DFT results

## CdPbS₂ [P4̄m2], with the lattice vectors of CdHgS₂
HSE06@PBE results
theoretical band gap: 1.15 eV

## ordered In₀.₅Ga₀.₅N [P4̄m2], -2.4% uniaxial strain parallel to [001]
HSE06@PBE results
theoretical band gap: 1.42 eV
measured: In0.5Ga0.5N (alloy, wurtzite, P63mc): band gap 1.75 eV (film, 295 K, optical absorption)

## cubic GaAs, at 2 GPa
r2SCAN results
theoretical band gap: 1.15 eV
measured: GaAs (zincblende, F-43m) at ambient pressure: band gap 1.42 eV (300 K, spectroscopic ellipsometry)

## B3 BeTe
GW (G0W0@PBE) results
theoretical band gap: 2.70 eV
measured: band gap 2.8 eV (zinc blende, 300 K, indirect, optical reflection)

## beta-HgS [F4̄3m]
LAK results
theoretical band gap: 0.00 eV
measured: HgS (F-43m): optical gap 0.54 eV (film, absorption edge from transmission and reflection)

## ordered Al₀.₇₅Ga₀.₂₅Sb [P4̄3m]
LDA results
theoretical band gap: 0.47 eV

## B2PSb [R3m], +3% biaxial strain in the (0001) plane, other dimensions held
HSE06@PBE results
theoretical band gap: 1.13 eV

## Hf [P6/mmm]
revPBE results
theoretical band gap: 0.00 eV
measured: Hf (P63/mmc): band gap 0 eV (a metal, no gap)

## zinc-blende CdTe [F-43m], at 3 GPa
GW (G0W0@PBEsol) results
theoretical band gap: 1.62 eV
measured: CdTe (F-43m) at ambient pressure: band gap 1.45 eV (298 K)

## RuCu [P6̄m2], with the lattice vectors of RuIr
r2SCAN results
theoretical band gap: 0.00 eV

## zinc-blende AlAs [F4̄3m], -0.8% biaxial strain parallel to (110)
HSE06@PBE results
theoretical band gap: 1.99 eV
measured: unstrained AlAs (zinc blende, F-43m): band gap 2.15 eV (300 K, indirect)

## GaBAs₂ [R3m], -0.75% biaxial strain parallel to (0001)
PBEsol results
theoretical band gap: 0.15 eV